formula & symmetry & system & method & remark & highest-frequency Γ mode without LO–TO splitting [cm^-1] & experiment \\
\hline
TaGa & Cmmm, no. 65 & - & MACE-MPA-0 (machine-learned potential) & without LO-TO splitting & 195 & - \\
wurtzite AlAs & P63mc & +1.5% uniaxial strain along [1-100] & DFT-LDA & without LO-TO splitting & 362 & unstrained AlAs (zinc blende, F-43m): highest zone-centre phonon 363 cm⁻¹ (Raman) \\